First-principles data

DFT (r2SCAN) gives YScAlN₃ (space group P3m1, #156) a directional harmonic mean hole mass ⟨1/mh*⟩⁻¹ of 0.436 mₑ, a Hill shear modulus of 120.3 GPa, a Young's modulus E in the Hill approximation of 301.8 GPa, an elastic stiffness c11 of 374.0 GPa and an elastic stiffness c12 of 137.6 GPa. DFT (PBEsol) gives beta-MnO2 (space group P42/mnm) (+2.25% shear strain between [100] and [001]) a DOS within ~0.2 eV of EF of 0.247 states/eV per atom, a max. atomic spin moment ms of 2.421 Bohr magnetons, an E_strain of 2.199 meV atom⁻¹ and a shear stress of 3.461 GPa. Measurements on unstrained MnO2 (P42/mnm) find an ordered moment of 2.34 μB (for Mn). RPBE predicts that K₂CuBiBr₆ (space group Fm3̄m, #225) (pressurized to 1 GPa) has an electron effective mass m* of 0.30 mₑ. DFT (PBE) gives Pt₃Zn₅ (space group Pmm2, #25) (biaxially strained by +1.5% in the (001) plane) a unit cell dimension a of 4.610 Å, a cell parameter along the b axis of 5.720 Å, a c-axis lattice parameter of 4.569 Å, a crystallographic density Dx of 12.57 g cm⁻³, an average distance from each atom to its closest neighbor of 2.637 Å and a minimum first-shell coordination distance d_min of Zn of 2.614 Å.